DFT results

Crystal, Symmetry, Case, Functional, Result, measured
Be2GeSiAs4, C2, interstitial H, "r2SCAN+rVV10, against HSE06's band edges", "donor level below the CBM 0.80 eV; acceptor charge transition level referenced to the VBM 0.72 eV; ionization energy of the deepest defect level, measured from the nearer band edge 0.72 eV; formation energy of interstitial H⁺ with the Fermi level at the valence band maximum 1.44 eV", -
triclinic LiHgZnInSe2S2, "P1, triclinic", -, r2SCAN+rVV10, G 19 GPa; elastic modulus 50 GPa, -
triclinic Rb2CaZn2Si2H10 (010), "P-1, triclinic", -, r²SCAN, surface energy γ 0.2 J m-2, -
rhombohedral zirconium nitride fluoride, "R-3m, rhombohedral", -, r2SCAN+rVV10, heat of formation -2.9 eV/atom, -
trigonal Fe2VAl, "P-3m1, trigonal", -, HSE, calculated minimum direct energy gap 0.97 eV, -
Fe2Co4SiAs, P4/mmm, -, r²SCAN, heat of formation -0.2 eV/atom, -
tetragonal yttrium dialuminide, "I41/amd, tetragonal", compare: structure, RPBE, RPBE equilibrium volume 23.21 Å³ per atom; energy of formation E_f at the RPBE level -0.411 eV/atom, "YAl2 (Fd-3m): formation enthalpy = -160.4 kJ/mol, or -0.5542 eV/atom (Calvet calorimetry)"
cubic BaSrNiWO6 (111), "F-43m, cubic", -, r²SCAN, surface energy γ 1.1 J m-2, -
La2SbS, R-3m, (10-17) surface, r2SCAN+rVV10, surface energy γ 0.9 J m-2, -
tetragonal germanium disulfide, "P42/nmc, tetragonal", -, r2SCAN+rVV10, G 19 GPa; elastic modulus 49 GPa, "GeS2 (amorphous): shear modulus = 6.06 GPa (glass, listed for glass transition range), Young's modulus = 20 GPa"
BaC2, P42/mnm, -, r²SCAN, average volume per atom 25 Å³ per atom, -
Na3Ge3TaSi2O14, P1, -, r²SCAN, average volume per atom 12 Å³ per atom, -
tetragonal Ba2LaAc2AsS4, "I4/mmm, tetragonal", -, r²SCAN, net magnetization 0.0 μ_B/atom, -
tetragonal Pb16PdZr3Ti12O48, "P4mm, tetragonal", -, HSEsol, average volume per atom 13 Å³ per atom, -
cubic CeTh3O8, "Pm-3m, cubic", -, r²SCAN, average volume per atom 14 Å³ per atom, -
monoclinic OsIrSiP7, "Pc, monoclinic", -, r²SCAN, average volume per atom 16 Å³ per atom, -
orthorhombic Se10O19, "Pmc21, orthorhombic", -, r2SCAN+rVV10, average volume per atom 15 Å³ per atom, -
orthorhombic Rh3Al4, "Cmmm, orthorhombic", -, r²SCAN, net magnetization 0.0 μ_B/atom, -
LiTi2SiO2, P63/mmc, -, r²SCAN, bulk modulus K 147 GPa, -
Y2S3, Fddd, -, r2SCAN+rVV10, ρ 3.54 g/cm^3; ΔE vs. competing phases 26 meV per atom; energy of cohesion 5.98 eV/atom, "Y2S3 (P21/m): cohesive energy = 5.91 eV per atom (heats of formation); Y2S3 (monoclinic, P21/m): density = 3.87 g/cm³ (theoretical density)"
tetragonal LiAg4F5, "I4, tetragonal", -, r²SCAN, average volume per atom 13 Å³ per atom, -
orthorhombic Ac3SnS2 (001), "Pmma, orthorhombic", -, r²SCAN, electron work function 1.8 eV, -
Ba15GdMnSc15O40, P1, (11-1) surface, r²SCAN, surface energy γ 1.0 J m-2, -
orthorhombic Co2Pt3Ge3, "Pbam, orthorhombic", -, r²SCAN, heat of formation -0.2 eV/atom, -